{"formula": "orthorhombic CuMgPCl", "sg": "Pmm2", "case": "+0.75% uniaxial strain along [100]", "xc": "GGA-PBE", "V/N [Å³/atom]": 22.9}
{"formula": "orthorhombic Nb4TaN5", "sg": "Amm2", "case": "+0.8% biaxial strain in the (001) plane", "xc": "r²SCAN", "electronic density of states near the Fermi level (within about 0.2 eV) [states/eV per atom]": 0.065, "elastic strain energy [meV per atom]": 3.200, "mean biaxial stress (tension positive) [GPa]": 5.903}
{"formula": "monoclinic CSi2", "sg": "C2/m", "case": "-2.4% biaxial strain in the (100) plane, other dimensions held", "xc": "CHGNet 0.3.0 (machine-learned potential)", "elastic strain energy [meV per atom]": 12.13, "mean biaxial stress (tension positive) [GPa]": -6.474}
{"formula": "CuAu-ordered AlGaAs2", "sg": "P-4m2", "case": "-1.5% biaxial strain in the (001) plane, other dimensions held", "xc": "PBEsol+D3", "remark": "doubtful", "effective mass of electrons [m0]": 0.07}
{"formula": "hexagonal ZnLiC12", "sg": "P6/mmm", "xc": "GGA-PBE", "remark": "doubtful", "lattice constant c [angstrom]": 11.79, "average distance from the Zn site to its 12 nearest neighbors [angstrom]": 4.238}
{"formula": "orthorhombic HgMg3STe3", "sg": "Pmm2", "case": "+0.5% uniaxial strain along [100]", "xc": "vdW-DF2", "reciprocal of the direction-averaged inverse hole effective mass [m0]": 0.343}
{"formula": "In2B2AlP5", "sg": "Cm", "xc": "GGA-PBEsol", "mass density [g/cm³]": 4.023, "mean distance to the closest neighbouring atom [angstrom]": 2.124, "cell length a [angstrom]": 12.41, "lattice parameter b [angstrom]": 3.620, "lattice constant c [angstrom]": 9.078, "conventional unit-cell parameter β [deg]": 118.8}
{"formula": "CdHgS2", "sg": "P-4m2", "case": "+4.5% shear strain between [110] and [001]", "xc": "Stillinger-Weber (force field)", "elastic strain energy [meV per atom]": 5.907, "shear stress [GPa]": 1.681}
{"formula": "Co2Pt3PdNi2", "sg": "Pmm2", "case": "-1% biaxial strain in the (100) plane", "xc": "GGA-PBE", "electronic density of states near the Fermi level (within about 0.2 eV) [states/eV per atom]": 1.413, "spin polarization near the Fermi level [%]": -66.44, "maximum spin magnetic moment on a single atom [μB]": 1.934, "elastic strain energy [meV per atom]": 2.297, "mean biaxial stress (tension positive) [GPa]": -2.626}
{"formula": "rhombohedral Cd2SeTe", "sg": "R3m", "case": "+2% biaxial strain in the (0001) plane, other dimensions held", "xc": "revPBE+D3(BJ)", "minimum optical phonon frequency ω_min at the Γ point (imaginary modes negative) [cm^-1]": 28.94}
{"formula": "monoclinic CdSnTeSe", "sg": "C2", "xc": "GGA-PBE", "mass density [g/cm³]": 6.329, "mean distance to the closest neighbouring atom [angstrom]": 2.886, "cell length a [angstrom]": 8.700, "lattice parameter b [angstrom]": 8.758, "lattice constant c [angstrom]": 7.428, "conventional unit-cell parameter β [deg]": 125.7}
{"formula": "monoclinic VTiCs6O7", "sg": "Pc", "xc": "PBE+U", "maximum spin magnetic moment on a single atom [μB]": 0.950}
{"formula": "Ge2S2TeSe", "case": "two-dimensional (2D) nanosheet, -1.6% biaxial strain in its plane", "xc": "r²SCAN", "remark": "doubtful", "WF [eV]": 4.71}
{"formula": "orthorhombic W2Nb2ZrHf", "sg": "Pmma", "xc": "PET-OMAD-S (machine-learned potential)", "remark": "without LO-TO splitting", "ω_max(Γ) [cm^-1]": 292}
{"formula": "hexagonal CoAg6O4", "sg": "P63mc", "xc": "PBE+U", "calculated band gap on the k-point mesh, which may exceed the true gap (0 if below 0.1 eV) [eV]": 0.00}
{"formula": "tetragonal Bi2Zn3MgS", "sg": "P4/mmm", "xc": "PET-MAD-S 1.6 (machine-learned potential)", "E_form [eV per atom]": 0.05}
{"formula": "BiPd", "sg": "Cmc21", "case": "+0.5% uniaxial strain along [100]", "xc": "SevenNet-0 (machine-learned potential)", "V/N [Å³/atom]": 22.0, "measured": "unstrained BiPd (Cmc21): volume 20.90 Å³/atom (diffraction)"}
{"formula": "monoclinic AgCoTe4", "sg": "P2/m", "xc": "LDA", "electronic density of states near the Fermi level (within about 0.2 eV) [states/eV per atom]": 0.585}
{"formula": "In3PBi2", "sg": "P3m1", "xc": "GGA-PBEsol", "E_form [eV per atom]": 0.04}
{"formula": "tetragonal CdTl2GeTe4", "sg": "I-42m", "case": "+1% uniaxial strain along [001]", "xc": "WC", "calculated E_gap [eV]": 0.00}
{"formula": "Sc3Y2N5", "sg": "I4/mmm", "xc": "GGA-PBE", "minimum optical phonon frequency ω_min at the Γ point (imaginary modes negative) [cm^-1]": 44.06}
{"formula": "monoclinic Sn2GeSiO8", "sg": "P2/m", "case": "+1.5% biaxial strain in the (001) plane", "xc": "GGA-PBEsol", "reciprocal of the direction-averaged inverse hole effective mass [m0]": 1.532, "elastic strain energy [meV per atom]": 4.455, "mean biaxial stress (tension positive) [GPa]": 4.862}
{"formula": "tetragonal tellurium(II) bromide", "sg": "P42/mnm", "case": "at 1 GPa", "xc": "PET-OMAD-S+D3(BJ) (machine-learned potential)", "V/N [Å³/atom]": 30.8}
{"formula": "orthorhombic Mg3CaH8", "sg": "Immm", "case": "at 6 GPa", "xc": "PBE+D3(BJ)", "effective mass of electrons [m0]": 0.57}